Simulation summary

formula, symmetry, system, method, result, observed
kurnakovite (MgB₃O₃(OH)₅·5H₂O), -, -, derived from the RPA on the volume (on r2SCAN's orbitals), density calculated in the random-phase approximation 1.865 g/cm3, density = 1.86 g/cm³ (kurnakovite)
ordered Mg₀.₅Hg₀.₅SnP₂, No. 82, -, "HSE06, with r2SCAN's spin-orbit correction", calculated cell absorber Eg 1.33 eV, -
Zr4CuGa, I422, -, r²SCAN, formation enthalpy -0.31 eV/atom, -
cubic trivanadium silicide, -, -, r²SCAN, volume 12.8 Å³/atom, volume = 13.15 Å³/atom (diffraction)
CdNi₂O₆Te, No. 146, -, the RPA on the spins' coupling (on r2SCAN+U's orbitals), RPA ferromagnetic stabilization energy -29 meV per magnetic atom, -
Ag2BeSnSe4, I-4, -, r²SCAN, incompressibility 56 GPa, -
Ag₂CuS₄Sb, No. 121, -, r²SCAN, incompressibility 61 GPa, -
InMg₂O₆Sb, No. 146, -, HSE06, calculated minimum direct energy gap 4.17 eV; calculated electronic band gap Eg with SOC included 4.07 eV, -
alpha-TeO2, P41212, (201) surface, r²SCAN, γ_surf 0.47 J/m2, -
ordered Sr₀.₅Ca₀.₅O, No. 123, -, r²SCAN, incompressibility 103 GPa, -
S₂TlY, No. 166, -, "an optimally tuned hybrid (PBE-based, with a spin-orbit correction)", calculated energy difference ΔEg between the smallest direct and fundamental band gaps using the optimally tuned (OT) hybrid 1.20 eV, -
LiCaAs, Pnma, (210) surface, r²SCAN, IP 4.27 eV, -